Compound & Symmetry & System & Theory & Remark & Volume [Å³ per atom] & experiment \\
\hline
Mn4NbTi & #216 & - & r²SCAN & doubtful & 13 & - \\
orthorhombic In2Ba2O5 & - & +1% uniaxial strain along [010] & SevenNet-0+D3(BJ) (machine-learned potential) & - & 17 & unstrained In2Ba2O5 (Ima2): volume 16.97 Å³/atom (diffraction) \\
Lu4AsTe3 & #65 & - & PBEsol & - & 26 & - \\
SnPdGd & #189 & - & r²SCAN & - & 22 & SnPdGd (Pnma): volume 22.08 Å³/atom (diffraction) \\
Al8N2P4SbAs & #42 & +3% uniaxial strain along [001] & r²SCAN & - & 19 & - \\
Nb6TaZr & #38 & - & MACE-MPA-0 (machine-learned potential) & - & 19 & - \\
PtPdSi & F-43m & - & PET-OMAD-S (machine-learned potential) & - & 15 & - \\
CsAlTe2 & Immm & at 6 GPa & PBEsol & - & 31 & - \\
ZrHf3Sb2As2 & #164 & +3% biaxial strain in the (10-10) plane & PET-OMAD-S (machine-learned potential) & - & 22 & - \\
FePd & Pmma & - & EAM (force field) & - & 13 & - \\
Cu2ScO4 & #88 & - & PBEsol & - & 10 & - \\
PtPdS4 & #29 & - & PBEsol & - & 17 & - \\